Task: estimate the r²SCAN result for theta-CuGa2 (P4/mmm, no. 123).
Answer: cell volume per atom 15.2 A^3/atom
In experiments on it, the volume is 15.59 Å³/atom (diffraction).

Task: estimate the PET-MAD-S 1.6 (machine-learned potential) result for GeO7Sc2Si (Cm, no. 8) (+1.5% shear deformation between [010] and [001]).
Answer: elastic strain energy 0.689 meV/atom and σ_shear 1.209 GPa